crystal & space group & system & theory & result & measured \\
\hline
tetragonal Ni$_{3}$Cu & I4/mmm & (100) slab, 7.1 Å thick & PBE & density of states within about 0.2 eV of the Fermi level 1.473 states/eV per atom; spin polarisation near the Fermi level -70.30 %; largest spin moment on one atom 0.686 μB & - \\
wurtzite AlSb & P63mc & - & PBE & volume 30 Å³ per atom & AlSb (F-43m): volume 28.86 Å³/atom (diffraction) \\